Calculated properties

Task: estimate the LDA result for a (11-20)-oriented film of PdAu (approximately 8 Å thick, {110} in cubic notation).
Answer: density of states within about 0.2 eV of the Fermi level 1.021 states/eV per atom

Q: What does r²SCAN+D3(BJ) give for GaS [No. 160] (remark: doubtful: it includes the strain energy of another functional's geometry)?
A: The formation energy is -0.8 eV/atom.
When GaS (P63/mmc) is measured, the formation enthalpy is -210 kJ/mol (298 K).